Computed values

BEEF-vdW predicts that ordered Hf0.5Ti0.5Ta2 (F-43m) has a D(E) averaged from about 0.2 eV below to about 0.2 eV above EF of 2.446 states/eV per atom.
DFT (r2SCAN) gives KTaO3 (Pm-3m) a volume per atom of 13 Å³/atom. Experimentally, it has a volume of 12.69 Å³/atom (298 K, diffraction).